With rigid-ion Morse (force field), we obtain for Mg<sub>2</sub>SiGeO<sub>6</sub> in Amm2 (periodic 2/2 multilayer) a shear modulus (Hill average) of 70.39 GPa, a Young's modulus (Hill average) of 189.4 GPa, a Poisson's ratio (Hill average) of 0.345, a longitudinal speed of sound in a polycrystal of 8.132 km/s, a transverse speed of sound in a polycrystal of 3.954 km/s and an elastic Debye temperature of 634.7 K.

With SevenNet-0 (machine-learned potential), we obtain for TbYCuInC in Pmm2 (2 + 2 superlattice) a shear modulus (Hill average) of 29.42 GPa, a Young's modulus (Hill average) of 79.01 GPa, a Poisson's ratio (Hill average) of 0.343, a longitudinal speed of sound in a polycrystal of 4.156 km/s, a transverse speed of sound in a polycrystal of 2.032 km/s and an elastic Debye temperature of 248.6 K.

Calculations on Co<sub>6</sub>TiTa in I4mm (periodic 1/1 multilayer) with EAM (force field) yield a shear modulus (Hill average) of 66.16 GPa, a Young's modulus (Hill average) of 177.3 GPa, a highest zone-centre vibration of the computed cell of 322.4 cm⁻¹, a Poisson's ratio (Hill average) of 0.340, a longitudinal speed of sound in a polycrystal of 5.307 km/s and a transverse speed of sound in a polycrystal of 2.614 km/s.

Calculations on Cd<sub>2</sub>Zn<sub>2</sub>Mg<sub>2</sub>S<sub>4</sub>TeSe in Cm (periodic 1/1 multilayer) with MACE-MPA-0 (machine-learned potential) yield a shear modulus (Hill average) of 17.26 GPa, a Young's modulus (Hill average) of 46.28 GPa, a highest zone-centre vibration of the computed cell of 301.4 cm⁻¹, a Poisson's ratio (Hill average) of 0.341, a longitudinal speed of sound in a polycrystal of 4.206 km/s and a transverse speed of sound in a polycrystal of 2.069 km/s.

With MACE-MPA-0 (machine-learned potential), we obtain for ScCoC2 in Amm2 a shear modulus (Hill average) of 102.3 GPa, a Young's modulus (Hill average) of 258.7 GPa, a Poisson's ratio (Hill average) of 0.264, a longitudinal speed of sound in a polycrystal of 7.956 km/s, a transverse speed of sound in a polycrystal of 4.503 km/s and an elastic Debye temperature of 680.3 K.

With PET-MAD-S 1.6 (machine-learned potential), we obtain for AgRu<sub>4</sub>MoNbTi in P4mm (periodic 2/2 multilayer) a shear modulus (Hill average) of 89.23 GPa, a Young's modulus (Hill average) of 232.8 GPa, a Poisson's ratio (Hill average) of 0.304, a longitudinal speed of sound in a polycrystal of 5.531 km/s, a transverse speed of sound in a polycrystal of 2.934 km/s and an elastic Debye temperature of 395.9 K.

Calculations on InScN<sub>2</sub> in Cmmm (periodic 1/1 multilayer) with PET-OMat-S (machine-learned potential) yield a shear modulus (Hill average) of 36.57 GPa, a Young's modulus (Hill average) of 99.48 GPa, a highest zone-centre vibration of the computed cell of 620.4 cm⁻¹, a Poisson's ratio (Hill average) of 0.360, a longitudinal speed of sound in a polycrystal of 5.864 km/s and a transverse speed of sound in a polycrystal of 2.741 km/s.

Calculations on ZrTiS2 in Pmma (1 + 1 superlattice) with PET-MAD-S 1.6 (machine-learned potential) yield a shear modulus (Hill average) of 83.80 GPa, a Young's modulus (Hill average) of 205.3 GPa, a Poisson's ratio (Hill average) of 0.225, a longitudinal speed of sound in a polycrystal of 6.793 km/s, a transverse speed of sound in a polycrystal of 4.046 km/s and an elastic Debye temperature of 524.0 K.

Calculations on Nb2RuPt3 in R-3m with PET-OMat-S (machine-learned potential) yield a shear modulus (Hill average) of 110.2 GPa, a Young's modulus (Hill average) of 285.3 GPa, an elastic constant C11 of 405.9 GPa, an elastic constant C12 of 180.6 GPa, an elastic constant C13 of 136.3 GPa and an elastic constant C33 of 375.5 GPa.

Calculations on CrInFBrCl in Pmmm (periodic 1/1 multilayer) with CHGNet 0.3.0 (machine-learned potential) (remark: doubtful: it relaxed to a cell whose proportions differ from the given one's by over 8%) yield a shear modulus (Hill average) of 8.89 GPa, a Young's modulus (Hill average) of 24.12 GPa, a highest zone-centre vibration of the computed cell of 452.6 cm⁻¹, a Poisson's ratio (Hill average) of 0.357, a longitudinal speed of sound in a polycrystal of 3.144 km/s and a transverse speed of sound in a polycrystal of 1.482 km/s.

Calculations on Ag<sub>2</sub>CsI<sub>2</sub>Br in Cmcm with SevenNet-l3i5 (machine-learned potential) yield a shear modulus (Hill average) of 3.38 GPa, a Young's modulus (Hill average) of 8.64 GPa, a highest zone-centre vibration of the computed cell of 142.8 cm⁻¹, a Poisson's ratio (Hill average) of 0.277, a longitudinal speed of sound in a polycrystal of 1.577 km/s and a transverse speed of sound in a polycrystal of 0.876 km/s.

Calculations on PtPdMo in Cmme (periodic 2/2 multilayer) with SevenNet-l3i5 (machine-learned potential) yield a shear modulus (Hill average) of 59.01 GPa, a Young's modulus (Hill average) of 160.7 GPa, a Poisson's ratio (Hill average) of 0.361, a longitudinal speed of sound in a polycrystal of 4.381 km/s, a transverse speed of sound in a polycrystal of 2.042 km/s and an elastic Debye temperature of 274.3 K.

Calculations on Ni<sub>2</sub>CoMo in P4/mmm with PET-OMat-S (machine-learned potential) yield a shear modulus (Hill average) of 94.01 GPa, a Young's modulus (Hill average) of 248.2 GPa, an elastic constant C11 of 326.2 GPa, an elastic constant C12 of 197.0 GPa, an elastic constant C13 of 178.0 GPa and an elastic constant C33 of 314.3 GPa.

Calculations on Co<sub>2</sub>Mn in Fd-3m with MACE-MPA-0 (machine-learned potential) yield a shear modulus (Hill average) of 72.08 GPa, a Young's modulus (Hill average) of 188.2 GPa, an elastic constant C11 of 249.4 GPa, an elastic constant C12 of 117.7 GPa, an elastic constant C44 of 76.56 GPa and a highest zone-centre vibration of the computed cell of 321.1 cm⁻¹.

Calculations on PdCoB<sub>2</sub> in P2<sub>1</sub>/c (periodic 2/2 multilayer) with PET-OMat-S (machine-learned potential) yield a shear modulus (Hill average) of 66.71 GPa, a Young's modulus (Hill average) of 183.9 GPa, a Poisson's ratio (Hill average) of 0.378, a longitudinal speed of sound in a polycrystal of 6.341 km/s, a transverse speed of sound in a polycrystal of 2.808 km/s and an elastic Debye temperature of 450.7 K.

With GGA-PBEsol, we obtain for GaAlSc<sub>2</sub>N<sub>4</sub> in Pm (periodic 1/1 multilayer) a shear modulus (Hill average) of 47.73 GPa, a Young's modulus (Hill average) of 129.4 GPa, a highest zone-centre vibration of the computed cell of 704.0 cm⁻¹, a median energy of the optical transitions of 6.129 eV, a Poisson's ratio (Hill average) of 0.355 and a longitudinal speed of sound in a polycrystal of 7.218 km/s.

Calculations on FeMnTa in Imma with PET-OMat-S (machine-learned potential) yield a shear modulus (Hill average) of 74.10 GPa, a Young's modulus (Hill average) of 197.0 GPa, a highest zone-centre vibration of the computed cell of 327.9 cm⁻¹, a Poisson's ratio (Hill average) of 0.329, a longitudinal speed of sound in a polycrystal of 4.833 km/s and a transverse speed of sound in a polycrystal of 2.438 km/s.

Calculations on Cu<sub>2</sub>MoTaTi<sub>2</sub> in P4mm (periodic 1/1 multilayer) with SevenNet-l3i5 (machine-learned potential) yield a shear modulus (Hill average) of 42.05 GPa, a Young's modulus (Hill average) of 116.3 GPa, a highest zone-centre vibration of the computed cell of 267.9 cm⁻¹, a Poisson's ratio (Hill average) of 0.383, a longitudinal speed of sound in a polycrystal of 4.963 km/s and a transverse speed of sound in a polycrystal of 2.161 km/s.

With GGA-PBEsol, we obtain for ceria (CeO<sub>2</sub>) in Fm-3m a shear modulus (Hill average) of 80.23 GPa, a Young's modulus (Hill average) of 211.3 GPa, an elastic constant C11 of 358.6 GPa, an elastic constant C12 of 109.4 GPa, an elastic constant C44 of 59.31 GPa and a Poisson's ratio (Hill average) of 0.317. In the lab, it shows a shear modulus of 82.7 GPa (cubic fluorite, ceramic, ultrasonic shear sound speed and XRD density), a Young's modulus of 200 GPa (ceramic, 297 K), a C11 of 403 GPa (Brillouin scattering), a C12 of 105 GPa (Brillouin scattering), a C44 of 60 GPa (fluorite, single crystal, 298 K) and a Poisson's ratio of 0.3 (fluorite).

With MACE-MPA-0 (machine-learned potential), we obtain for Ir<sub>5</sub>In in P-3m1 a shear modulus (Hill average) of 120.2 GPa, a Young's modulus (Hill average) of 317.8 GPa, an elastic constant C11 of 485.3 GPa, an elastic constant C12 of 208.9 GPa, an elastic constant C13 of 186.1 GPa and an elastic constant C33 of 541.9 GPa.

With PET-OMat-S (machine-learned potential), we obtain for CdZrHfC in C2/m (periodic 2/2 multilayer) a shear modulus (Hill average) of 70.99 GPa, a Young's modulus (Hill average) of 175.9 GPa, a Poisson's ratio (Hill average) of 0.239, a longitudinal speed of sound in a polycrystal of 4.704 km/s, a transverse speed of sound in a polycrystal of 2.754 km/s and an elastic Debye temperature of 350.3 K.

With PET-OMAD-S (machine-learned potential), we obtain for Pb<sub>2</sub>Ca<sub>2</sub>AsP in P4mm a shear modulus (Hill average) of 19.52 GPa, a Young's modulus (Hill average) of 50.35 GPa, an elastic constant C11 of 68.82 GPa, an elastic constant C12 of 42.18 GPa, an elastic constant C13 of 22.78 GPa and an elastic constant C33 of 54.89 GPa.

Calculations on InBiSe2 in R-3m with GGA-PBEsol yield a shear modulus (Hill average) of 22.70 GPa, a Young's modulus (Hill average) of 57.96 GPa, an elastic constant C11 of 78.31 GPa, an elastic constant C12 of 24.65 GPa, an elastic constant C13 of 34.32 GPa and an elastic constant C33 of 51.03 GPa.

With PET-OMAD-S (machine-learned potential), we obtain for Sr2Li2BiSbTe6 in Pm (1 + 1 superlattice) a shear modulus (Hill average) of 15.51 GPa, a Young's modulus (Hill average) of 39.81 GPa, a highest zone-centre vibration of the computed cell of 336.2 cm⁻¹, a Poisson's ratio (Hill average) of 0.283, a longitudinal speed of sound in a polycrystal of 3.012 km/s and a transverse speed of sound in a polycrystal of 1.657 km/s.